CdZnSSe (space group P3m1)
functional: PET-OMat-S (machine-learned potential)
volume: 24.9 A^3/atom

TiSiC2 (space group P3m1, no. 156)
functional: SevenNet-l3i5 (machine-learned potential)
volume: 11.8 A^3/atom

Sr2CuO2Br2 (space group I4/mmm), -1.2% biaxial strain in the (100) plane
functional: PBE+D4
volume: 19.4 A^3/atom
experiment: unstrained Sr2CuO2Br2 (I4/mmm): volume 19.50 Å³/atom (diffraction)

PdIn (space group Pm-3m)
functional: GGA-PBE
volume: 18.1 A^3/atom

CrNbS4 (space group P-6m2, no. 187)
functional: rVV10
remark: doubtful
volume: 18.4 A^3/atom

TiTaCN (space group R3m, no. 160)
functional: r²SCAN
volume: 10.4 A^3/atom

CdZnSi2O6 (space group R3, no. 146), +3% [1-100] uniaxial strain
functional: CHGNet 0.3.0 (machine-learned potential)
volume: 10.8 A^3/atom

LaBiO3 (space group R3c, no. 161), -1% [0001] uniaxial strain
functional: SevenNet-l3i5+D3(BJ) (machine-learned potential)
volume: 16.8 A^3/atom

WPt (space group Pmma, no. 51), biaxial ε∥ = -2%, (100) plane
functional: GGA-PBE
volume: 15.1 A^3/atom

RhAsF (space group P3m1), at 2 GPa
functional: vdW-DF-cx
volume: 15.4 A^3/atom

beta-SrBr2
functional: r²SCAN
volume: 33.9 A^3/atom
experiment: SrBr2 (P4/n): volume 32.08 Å³/atom (diffraction)

TaNb2MoCo8 (space group R3m, no. 160)
functional: MACE-MPA-0 (machine-learned potential)
volume: 12.6 A^3/atom

InB3P4 (space group P-43m, no. 215), +2.4% [111] uniaxial strain
functional: GFN1-xTB (tight binding)
volume: 15.7 A^3/atom

Ba3Cd2Sb4 (space group C2/m, no. 12), +1% [010] uniaxial strain
functional: WC
volume: 33.9 A^3/atom
experiment: unstrained Ba3Cd2Sb4 (C2/m): volume 34.31 Å³/atom (120 K, diffraction)

hexagonal InN
functional: PW91
volume: 16.5 A^3/atom
experiment: volume 15.39 Å³/atom (diffraction)

zinc-blende SiGe
functional: GFN1-xTB (tight binding)
volume: 23.1 A^3/atom

SiSn (space group Pmma, no. 51), biaxial ε∥ = +0.75%, (001) plane
functional: GGA-PBE
volume: 28.0 A^3/atom

TiCo6Sn3Si3 (space group P3m1)
functional: PET-OMat-S (machine-learned potential)
volume: 13.9 A^3/atom

rock-salt NbN
functional: SevenNet-l3i5 (machine-learned potential)
volume: 11.0 A^3/atom
experiment: volume 10.47 Å³/atom (diffraction)

L1₂-ordered Pt3Ag
functional: r²SCAN
volume: 15.6 A^3/atom
experiment: volume 14.83 Å³/atom (diffraction)

HfPtSiP (space group P4/nmm, no. 129)
functional: GGA-PBEsol
volume: 15.6 A^3/atom

CdMgSSe (space group P3m1)
functional: GGA-PBE
volume: 26.3 A^3/atom

CaPbSn2O6 (space group Amm2, no. 38)
functional: GGA-PBEsol
volume: 13.2 A^3/atom

SrCd2As2 (space group P-3m1), +2.4% biaxial strain in the (0001) plane
functional: PBE+D3
volume: 26.5 A^3/atom